Task: estimate the DFT-PBE result for V2MoN3 (space group Immm) (on the lattice of Ti2MoN3).
Answer: electronic density of states near the Fermi level (within about 0.2 eV) 0.890 states/eV per atom, spin polarisation in the vicinity of the Fermi level 42.40 % and maximum atom-resolved spin moment 0.751 Bohr magnetons

Q: What does PBE+D3(BJ) give for MoReS3Se (space group Pmm2, no. 25)?
A: The electronic density of states near the Fermi level (within about 0.4 eV) is 0.426 states/eV per atom.

Task: estimate the SevenNet-0 (machine-learned potential) result for ordered Ta0.2Nb0.8N (space group R-3m, no. 166).
Answer: incompressibility 230 GPa

Q: What does DFT-r2SCAN give for Si4GeCSn2 (space group Cm, no. 8) (ε_biax = +1.5% in the (001) plane, all other strains zero)?
A: The nearest-neighbor distance averaged over all atoms is 2.225 angstrom, the smallest first-neighbour distance of carbon is 1.943 angstrom and the longest C–X distance (X = first-shell neighbor) is 1.980 angstrom.

Task: estimate the DFT (LDA) result for SnGeGaSb3S8 (space group Pm, no. 6).
Answer: electronic density of states near the Fermi level (within about 0.4 eV) 0.203 states/eV per atom

Q: What does WC give for tin monophosphide (space group I4mm, no. 107) (under biaxial strain of -2% in the (001) plane)?
A: The electronic density of states near the Fermi level (within about 0.2 eV) is 0.234 states/eV per atom, the average Fermi velocity is 14.00 10⁵ m/s, the strain-induced change in total energy is 12.09 meV/atom and the mean in-plane stress (negative in compression) is -4.515 GPa.

Task: estimate the DFT-PBEsol result for NiAs-type SnCu (at 3 GPa).
Answer: resistivity–mean free path product in the basal plane 8.286 10⁻¹⁶ Ω m² and ρ_0 × λ (∥ c) 10.05 10⁻¹⁶ Ω m²

Task: estimate the RPBE result for a sheet of WMoSe3Te (+1.5% uniaxial strain in its plane, at right angles to a shortest lattice vector).
Answer: orientationally averaged effective hole mass (harmonic average) 0.545 mₑ

Task: estimate the DFT-r2SCAN result for InGa3Al2N6 (space group Cm, no. 8) (under biaxial strain of -1% in the (001) plane).
Answer: CBM effective mass 0.22 mₑ

Q: What does DFT-HSE06 give for ordered Mg0.75Cd0.25O (space group Pm-3m, no. 221) (ε_biax = +2% in the (110) plane, all other strains zero)?
A: The calculated lowest direct bandgap is 4.325 eV.

Q: What does LDA+U give for V2OTeI2 (space group Pmm2)?
A: The calculated E_g is 0.0 eV.

Task: estimate the DFT-PBEsol result for Na2NiO2 (space group Immm).
Answer: formation energy -1.2 eV atom⁻¹

Q: What does DFT-r2SCAN give for osmium diselenide (space group Pnnm, no. 58)?
A: The elastic Debye temperature θ_D is 390.5 K.

Task: estimate the optB88-vdW result for BaTi2HfO6 (space group P4/mmm).
Answer: electronic density of states near the Fermi level (within about 0.2 eV) 0.463 states/eV per atom

Task: estimate the GFN1-xTB (tight binding) result for GaB3N3P (space group P3m1, no. 156) (remark: doubtful: it relaxed to a cell whose proportions differ from the given one's by over 8%).
Answer: atomic volume 11 Å³ per atom

Task: estimate the MACE-MPA-0 (machine-learned potential) result for MgCu4O5 (space group I-4, no. 82).
Answer: atomic volume 12 Å³ per atom

Task: estimate the r²SCAN+D3(BJ)-ATM result for CdSn2O3 (space group C2/m, no. 12).
Answer: CBM effective mass 0.46 mₑ

Q: What does DFT-PBE give for Mn4Te3Se (space group R-3m) (+1.5% uniaxial strain along [0001], other dimensions held)?
A: The net magnetization is 0.0 μB/atom.

Task: estimate the DFT-PBEsol result for TiVO4 (space group Pmn21, no. 31) (under biaxial strain of +1.5% in the (001) plane).
Answer: net magnetization 0.2 μB/atom

Q: What does rSCAN give for Nb4Cr4CN3 (space group Amm2, no. 38) (sheared by +2.25% between the [100] and [010] axes)?
A: The calculated E_g is 0.0 eV.

Task: estimate the DFT-PBE result for ordered Hf0.5Zr0.5O2 (space group P-4m2, no. 115) (ε_biax = +3.6% in the (001) plane, all other strains zero).
Answer: nearest-neighbor distance averaged over all atoms 2.107 angstrom, smallest first-neighbour distance of zirconium 2.110 angstrom and longest Zr–X distance (X = first-shell neighbor) 2.110 angstrom

Q: What does DFT (LDA) give for HfSO5 (space group Pnma, no. 62) (remark: doubtful: it includes the strain energy of another functional's geometry)?
A: The formation energy is -2.6 eV atom⁻¹.

Q: What does DFT-PBE give for Pd2InSb (space group P4/mmm, no. 123)?
A: The average Fermi velocity is 6.454 10⁵ m/s.

Task: estimate the DFT-r2SCAN result for Ti4Nb2C3N3 (space group Pm, no. 6) (under biaxial strain of +1.6% in the (001) plane).
Answer: atomic volume 10 Å³ per atom

Task: estimate the DFT-PBE result for ordered Sn0.125Ge0.875 (space group R3, no. 146) (ε_biax = +3.6% in the (0001) plane, all other strains zero).
Answer: electronic density of states near the Fermi level (within about 0.2 eV) 0.291 states/eV per atom, strain-induced change in total energy 20.70 meV/atom and mean in-plane stress (negative in compression) 3.696 GPa

As measured, AgZn (Pm-3m) has a Debye temperature of 217 K (from the low-temperature heat capacity, on a polycrystal).
Task: estimate the MACE-MPA-0 (machine-learned potential) result for AgZn (space group R-3m, no. 166).
Answer: shear modulus (VRH average) 24.33 GPa, Hill-averaged Young's modulus 66.09 GPa, Poisson's ratio (Voigt–Reuss–Hill average) 0.358, longitudinal sound speed in the polycrystalline material 3.545 km s⁻¹, isotropic aggregate V_S 1.667 km s⁻¹ and elastic Debye temperature θ_D 219.8 K

Q: What does EAM (force field) give for PtCu5 (space group P2/m, no. 10)?
A: The incompressibility is 140 GPa.

Task: estimate the PET-OMat-S (machine-learned potential) result for MgAg6 (space group I4/mmm, no. 139) (+0.5% uniaxial strain parallel to [100]).
Answer: atomic volume 18 Å³ per atom

Q: What does PBE+U give for GdBN2 (space group R-3c, no. 167)?
A: The atomic volume is 12 Å³ per atom.

Q: What does DFT-PBE give for Be9Hf6Ni8Ga6 (space group Fm-3m, no. 225)?
A: The atomic volume is 13 Å³ per atom.

Q: What does DFT (LDA) give for sodium niobium oxide (space group Pna21, no. 33) (under biaxial strain of +1.5% in the (001) plane)?
A: The strain-induced change in total energy is 3.172 meV/atom.

Q: What does DFT-PBEsol give for Sn2SO5 (space group C2/m, no. 12)?
A: The CBM effective mass is 0.58 mₑ.